DFT results

Compound  Symmetry  System  Functional  Remark  Result  observed
zinc-blende beryllium sulphide  F-43m  (111)-plane biaxial strain: -0.75%  DFT-HSE06  -  cell volume per atom 14.1 Å³/atom  -
Zr4Au  C2/m  -  PET-OMAD-S (machine-learned potential)  without LO-TO splitting  ω_max(Γ) 187 1/cm  -
PtAg  Fd-3m  -  DFT-r2SCAN  -  cell volume per atom 16.0 Å³/atom  -
Mo2NiCo  P4/mmm  -  r2SCAN+rVV10  doubtful  cell volume per atom 12.7 Å³/atom  -
Zn2GaMg  Pmma  +2% uniaxial strain along [001], other dimensions held  DFT-PBEsol  -  N(E) within ~0.2 eV of EF 0.319 states/eV per atom; E(ε) − E(0) 2.206 meV/atom; uniaxial stress (+ tensile, − compressive) 2.131 GPa  -
PbGe5Se8  C2/m  -  r2SCAN+rVV10  -  cell volume per atom 23.1 Å³/atom  -
RuZrNbN2  R3m  -  TM  -  calculated band gap Eg 0.00 eV  -
CuAgZnBr4  P1  ordered, space group P1, 50% unlike pairs  PET-OMAD-S (machine-learned potential)  -  total energy with respect to the P222-ordered phase 18.18 meV/atom  -
ordered CdS0.5Te0.5  R3m  ordered, space group R3m, 38% unlike pairs  DFT-r2SCAN  -  E_form -0.63 eV atom⁻¹  -
Rb2O8IBr  I-4m2  at 7.5 GPa  DFT-HSE06  -  calculated band gap Eg 4.73 eV  -
L12 TiPt3  Pm-3m  -2% uniaxial strain along [110]  DFT-r2SCAN  -  cell volume per atom 15.0 Å³/atom  unstrained TiPt3 (Pm-3m): volume = 14.80 Å³/atom (diffraction)
Cu3Al5  C2/m  -  DFT-r2SCAN  -  cell volume per atom 13.9 Å³/atom  -